First-principles data

cubic lead monotelluride [Fm-3m, cubic], (110) facet, 18.1 Å thick layer by PET-OMat-S (machine-learned potential) -> γ_surf 0.22 J m-2
CsCaBr3 [P63/mmc], (10-10) surface, 20.0 Å film by PBE0@PBE -> calculated VBM–CBM gap 6.51 eV
rhombohedral elemental bismuth [R-3m, rhombohedral] by PET-OMAD-S (machine-learned potential) -> volume per atom 34.4 Å^3/atom [lab value: volume = 34.99 Å³/atom (4 K, diffraction)]
Al2AsP [P-4m2] by GW (G0W0@PBEsol) -> calculated VBM–CBM gap 1.81 eV
trigonal Al4TeSe2S [P3m1, trigonal], chlorine incorporated on the selenium sublattice (site 1 of 2), sublattice concentration 1/8 by PBE+D3(BJ) (remark: doubtful: the moment doesn't fit the electron count, so bands are partly filled on this k-mesh) -> net spin magnetisation per cell 0.779 μ_B, largest local magnetic moment (spin contribution) 0.037 μ_B
GeSi3O8 [Pmmm], neutral Si vacancy (site 2 of 3), 36-atom cell by PW91 (remark: doubtful: the moment doesn't fit the electron count, so bands are partly filled on this k-mesh) -> net spin magnetisation per cell 3.377 μ_B, largest local magnetic moment (spin contribution) 0.565 μ_B
Ca2Pb3Sn3 [P-4m2] by GGA-PBE -> length of lattice vector a 4.878 angstrom, unit cell dimension c 9.746 angstrom, density 7.575 g/cm³, average nearest-neighbour interatomic distance 3.433 angstrom, average distance from Sn to its 12 nearest neighbors 3.444 angstrom
hexagonal hafnium(III) nitride [P63/mmc, hexagonal], (10-10) facet, 10.9 Å thick layer by PW91 -> electronic DOS in a window of about ±0.2 eV centered on the Fermi energy 0.384 states/eV per atom
rhombohedral NaLaOSe [R3m, rhombohedral], (11-20) facet, 8.0 Å thick layer by PBE+D3 (remark: doubtful: it includes the strain energy of another functional's geometry) -> γ_surf 0.72 J m-2
GeSi3C3Sn [P3m1], Al substituting for Si (next to 3 C), 1 in 12 by GGA-PBE (remark: doubtful: it includes the strain energy of another functional's geometry) -> substitution energy -1.39 eV
trigonal In2GaS4 [P3m1, trigonal], neutral indium vacancy (4-fold site), 28-atom simulation cell by r2SCAN+D3(BJ) (remark: doubtful) -> electronic DOS in a window of about ±0.4 eV centered on the Fermi energy 0.116 states/eV per atom
orthorhombic ordered Hf0.5Ti0.5Si2 [F222, orthorhombic] by MACE-MPA-0 (machine-learned potential) -> volume per atom 15.2 Å^3/atom
theta-aluminum(III) oxide, (100) facet, 11.5 Å thick layer by PBE+D4 -> calculated VBM–CBM gap 4.43 eV [lab value: bulk Al2O3 (θ, C2/m): band gap = 7.4 eV]
rhombohedral InGaSSe [R3m, rhombohedral] by SevenNet-0+D3(BJ) (machine-learned potential) -> elastic stiffness constant C44 7.69 GPa
rhombohedral LaYAl2O6 [R32, rhombohedral], neutral yttrium vacancy, 40-atom simulation cell by RPBE -> calculated widest DOS gap near the Fermi level EF 4.516 eV, calculated gap between the highest occupied and lowest unoccupied levels 0.000 eV
trigonal magnesium germanium nitride [P3m1, trigonal] by PET-OMat-S (machine-learned potential) (remark: without LO-TO splitting) -> highest optical phonon frequency at Γ 788 cm-1
monoclinic ordered Sn0.5Si0.5O2 [C2, monoclinic] by MACE-MPA-0 (machine-learned potential) -> volume per atom 18.6 Å^3/atom
trigonal MgCdZnTe3 [P3m1, trigonal], antimony incorporated on the tellurium sublattice (next to 4 Cd), sublattice concentration 1/18 by GGA-PBEsol (remark: doubtful: the moment doesn't fit the electron count, so bands are partly filled on this k-mesh) -> net spin magnetisation per cell 0.556 μ_B, largest local magnetic moment (spin contribution) 0.086 μ_B
rhombohedral calcium subnitride [R-3m, rhombohedral], (11-20) facet, 8.9 Å thick layer by GGA-PBEsol -> γ_surf 0.90 J m-2
tetragonal Pd4Se [P-421c, tetragonal], (001) facet, 8.5 Å thick layer by GGA-PBEsol -> workfunction 4.85 eV
monoclinic Cs4HfZrI8Br4 [C2/m, monoclinic] by GGA-PBE (remark: doubtful: it includes the strain energy of another functional's geometry) -> formation energy per atom -1.82 eV per atom
tetragonal ordered In0.5Ga0.5Bi [P-4m2, tetragonal], (001) facet, 14.2 Å thick layer by DFT-LDA -> average nearest-neighbour interatomic distance 2.954 angstrom, geometric slab thickness excluding atomic radii 13.23 angstrom, separation of the closest pair of atoms 2.919 angstrom
rhombohedral FeNiAs4 [R-3m, rhombohedral], (11-20) facet, 6.1 Å thick layer by GGA-PBEsol (remark: doubtful) -> average nearest-neighbour interatomic distance 2.370 angstrom, geometric slab thickness excluding atomic radii 4.103 angstrom, separation of the closest pair of atoms 2.280 angstrom
zinc-blende MgSe [F-43m], (110) surface, 10.5 Å film by vdW-DF -> conduction band minimum below the vacuum level 3.30 eV
NiAs-type SnCu [P63/mmc, hexagonal], neutral tin vacancy, 32-atom simulation cell by GGA-PBEsol -> electronic DOS in a window of about ±0.4 eV centered on the Fermi energy 0.346 states/eV per atom
TiRhCoAl [P4mm], (110) surface, 8.5 Å film by optB88-vdW -> workfunction 4.65 eV
monoclinic GeSi2C2Sn [Cm, monoclinic] by GGA-PBEsol -> length of lattice vector a 11.40 angstrom, b 3.436 angstrom, unit cell dimension c 5.063 angstrom, density 4.997 g/cm³, average nearest-neighbour interatomic distance 2.018 angstrom, conventional-cell β 114.5 °
trigonal La3YO6 [P3m1, trigonal], (11-20) facet, 7.7 Å thick layer by GGA-PBE (remark: doubtful: it includes the strain energy of another functional's geometry) -> γ_surf 0.98 J m-2
trigonal Hf3SSe2Te3 [P3m1, trigonal], neutral selenium vacancy (site 1 of 2), relative to the pure elements, supercell of 36 atoms by SevenNet-l3i5 (machine-learned potential) (remark: doubtful: it includes the strain energy of another functional's geometry) -> formation energy 3.44 eV
3R-moly disulfide [R3m, rhombohedral], atomically thin sheet, number of layers: 2 by non-SCC DFTB+LJ (tight binding) -> electron effective mass m* 0.60 m₀
CdHg2Zn2Te5 [Cm], (010) surface, 6.6 Å film by GGA-PBE (remark: doubtful: it includes the strain energy of another functional's geometry) -> γ_surf 0.25 J m-2
Ta2NbVO10 [Pm] by r²SCAN (remark: doubtful: it includes the strain energy of another functional's geometry) -> enthalpy of mixing ΔH_mix from the P2/m end members TaNbO5 and TaVO5 2.044 meV/atom